Simulation summary

An isolated sheet of WSe2 was studied in DFT-PBEsol, where its lattice constant a equals 3.273 Å, its avg. NN distance r_NN equals 2.525 Å, its thickness t measured between outermost atomic centres equals 3.349 Å, its d_min(W–first shell) equals 2.525 Å and its first-shell W bond distance (max.) equals 2.525 Å.

VNbC2 [Imma, No. 74] was studied in DFT-PBE, where its density of states N(E) averaged over approximately E_F ± 0.4 eV equals 0.484 states/eV per atom.

Within HSE06@PBE, Ga2TeSe [R3m] (-2.25% biaxial strain in the (0001) plane) is found to have a theoretical band gap of 1.09 eV. Experimentally, GaTe0.5Se0.5 (alloy, monoclinic, C2/m) has a band gap of 1.8 eV (nanostructure, photoluminescence).

W3GaC [Pm-3m, No. 221] was studied in PW91, where its theoretical band gap equals 0.00 eV.

Within vdW-DF-cx, Na5CoSO2 [P4/mmm, No. 123] (-0.5% (001) biaxial strain) is found to have a theoretical band gap of 0.49 eV.

Within DFT (LDA), NiAs-type NiS (+2.4% (0001) biaxial strain) is found to have a density of states N(E) averaged over approximately E_F ± 0.2 eV of 0.670 states/eV per atom, a mean Fermi speed of 3.615 10⁵ m/s, a strain-induced change in total energy of 12.11 meV per atom and a mean in-plane stress (negative in compression) of 6.316 GPa.

Within EAM (force field), hcp Al (initial structure: hcp) is found to have a volume of 17.0 Å³/atom. Measurements on Al (Fm-3m) find a volume of 16.60 Å³/atom (diffraction).

SnPbS2 [Pmn2_1, No. 31] was studied in DFT-PBE, where its theoretical minimum direct band gap equals 1.002 eV.

LuRbTe2 [I4/mcm, No. 140] was studied in SevenNet-0 (machine-learned potential), where its VRH shear modulus G equals 5.62 GPa, its polycrystalline Young's modulus (Hill) equals 14.63 GPa, its C11 equals 17.03 GPa, its C12 equals 4.76 GPa, its C13 equals 7.12 GPa and its C33 equals 53.03 GPa.

KAsCO [R3m, No. 160] was studied in SevenNet-0 (machine-learned potential), where its lowest zone-center optical phonon frequency (negative if imaginary) equals -27.36 1/cm.

MgCd2Zn3O6 [Cm, No. 8] was studied in DFT-r2SCAN, where its volume equals 13.2 Å³/atom.

VNbAs2Cl2 [P2/m, No. 10] was studied in DFT-PBEsol, where its density of states N(E) averaged over approximately E_F ± 0.4 eV equals 0.440 states/eV per atom and its largest atomic spin magnetic moment equals 1.496 Bohr magnetons.

MgTaOs2C4 [P4mm] was studied in DFT-r2SCAN, where its theoretical band gap equals 0.00 eV.

Within PBE+D3(BJ), trigonal Te is found to have a mass density of 6.614 g/cc, an avg. NN distance r_NN of 2.917 Å, a lattice constant a of 4.310 Å, a unit-cell parameter c of 5.975 Å and an average distance from the Te site to its 2 nearest neighbors of 2.917 Å. In the lab, Te (P3121) shows a density of 6.24 g/cm³ (hexagonal-rhombohedral, metallic) and a = 4.457, c = 5.927 Å (A8 (Se type), hexagonal, 298 K).

thortveitite-type In2Ge2O7 [C2/m] was studied in DFT-PBE, where its theoretical minimum direct band gap equals 1.764 eV. Measurements on it find a band gap of 4.43 eV.

Within DFT-r2SCAN, CsBa2PI2 [P-6m2, No. 187] is found to have a volume of 44.5 Å³/atom.

Within SevenNet-0 (machine-learned potential), CaHgC2O6 [R-3, No. 148] is found to have a lowest zone-center optical phonon frequency (negative if imaginary) of 79.60 1/cm.

Within DFT-PBEsol, Mg2CdZnO4 [Pm] is found to have a K_0 of 120 GPa.

Ta2O5 [Cmmm, No. 65] (uniaxial [100] strain of -1.5%) was studied in DFT-PBE, where its lattice constant a equals 3.813 Å, its cell parameter along the b axis equals 13.26 Å, its unit-cell parameter c equals 3.893 Å, its mass density equals 7.456 g/cc, its avg. NN distance r_NN equals 1.944 Å and its d_min(Ta–first shell) equals 1.915 Å. In the lab, unstrained Ta2O5 (phase not stated) shows a density of 8.2 g/cm³ (printed as specific gravity).

TaS2 [C2/m, No. 12] was studied in PBE+D3(BJ), where its formation energy equals -1.15 eV per atom. When TaS2 (phase not stated) is measured, the formation enthalpy is -84.6 kcal/mol (298 K).

K2CrTa5O15 [Cmmm, No. 65] was studied in PBE+U, where its formation energy equals -3.06 eV per atom.

Within DFT-PBE, Li3V2SbO6 [C2/m, No. 12] is found to have a formation energy of -1.85 eV per atom.

Within DFT (LDA), ordered W0.75Mo0.25Se1.5Te0.5 [Pmm2, No. 25] (uniaxial [001] strain of +1%) is found to have a directionally averaged hole effective mass (harmonic mean) of 1.011 m0.

ordered Ba0.5Sr0.5ZrO3 [P4/mmm, No. 123] (uniaxial [001] strain of +0.8%) was studied in DFT-r2SCAN, where its volume equals 14.7 Å³/atom.

15R-SiC (-1% (0001) biaxial strain) was studied in DFT-r2SCAN, where its ε(0) equals 9.9. When unstrained SiC (15R, R3m) is measured, the static permittivity is 9.7 (in the basal plane).

AlGa3P3N [R3m, No. 160] was studied in DFT-PBE, where its volume equals 18.5 Å³/atom.

Within PET-MAD-S 1.6 (machine-learned potential), Li5CuCl6 [C2/m, No. 12] is found to have a lowest zone-center optical phonon frequency (negative if imaginary) of -51.88 1/cm.

GaInAsBi [R3m, No. 160] was studied in PW91, where its volume equals 31.8 Å³/atom.

B1 PbS was studied in DFT-r2SCAN, where its volume equals 26.4 Å³/atom. Experimentally, it has a volume of 26.06 Å³/atom (250 K, diffraction).

ordered Ba0.5Sr0.5HfPt2Bi2 [R3m, No. 160] was studied in DFT-PBEsol, where its lattice constant a equals 4.647 Å, its unit-cell parameter c equals 50.19 Å, its mass density equals 11.67 g/cc and its avg. NN distance r_NN equals 2.780 Å.

A sheet of Sb2STe2 (-0.75% biaxial strain in its plane) was studied in DFT-PBEsol (remark: doubtful), where its conduction band minimum below the vacuum level equals 3.95 eV.

PdCd3 [Pm-3m, No. 221] (uniaxial [001] strain of -3%) was studied in DFT-PBEsol, where its density of states N(E) averaged over approximately E_F ± 0.2 eV equals 0.302 states/eV per atom, its mean Fermi speed equals 11.73 10⁵ m/s, its strain-induced change in total energy equals 1.731 meV per atom and its stress along the uniaxial loading direction (positive for tension) equals -1.198 GPa.